Simulation summary

| compound | space group | system | functional | theoretical band gap Eg [eV] | measured |
|---|---|---|---|---|---|
| LiSiBO4 | I-4 | - | DD-r2SCANH | 11.09 | - |
| y-yttrium disilicate | - | start: r²SCAN | GW (G0W0@r2SCAN) | 8.16 | - |
| titanium nitride bromide (TiNBr) | Pca2_1 | - | HSE06+D3 | 2.80 | - |
| Ba2CdP2 | Cmc2_1 | - | PBE | 0.73 | - |
| CsK2Cd3As3 | P-62m | - | HSEsol | 0.36 | - |
| strontium fluoride (SrF2) | P4_2/mnm | - | HSE06 | 8.40 | - |
| scheelite-type silver pertechnetate | - | - | HSE06 | 2.74 | - |
| lithium fluoride (LiF) | P6_3/mmc | - | DD-r2SCANH | 14.26 | LiF (NaCl structure, Fm-3m): band gap 13.6 eV |
| BaWO4 | I-42m | - | HSE06 | 6.31 | - |
| RbLuZnSe3 | Cmcm | - | HSE06 | 3.13 | - |
| HgHfN2 | R-3m | - | HSE06 | 1.47 | - |
| U3TaN4 | I4/mmm | - | r2SCAN | 0.00 | - |
| LiZnN | F-43m | - | evGW0 | 1.95 | band gap 1.91 eV (at an unstated temperature) |
| Sr2PtO2 | I4/mmm | - | HSE06 | 1.33 | - |
| Pt5CdAs | P4/mmm | - | r2SCAN | 0.00 | - |
| HgScBr3 | P-3 | - | HSE06 | 0.64 | - |
| CrO(AsO4) | Cc | - | r2SCAN | 1.66 | - |
| Gd2MnC2Br | Amm2 | - | r2SCAN+rVV10 | 0.00 | - |
| Ca3Ni4Ga4 | I-43m | - | r2SCAN+rVV10 | 0.00 | - |
| Li3Ni6BeB2 | R-3m | - | r2SCAN | 0.00 | - |
| Zn2(BO3)Br | R-3c | - | r2SCAN | 3.82 | - |
| RbTlCl2 | Fm-3m | - | HSEsol | 4.67 | - |
| Li3B2O4F | P-1 | - | r2SCAN | 6.17 | - |
| Ruddlesden–Popper Ag2La2Ti3O10 | - | - | PBE | 1.91 | - |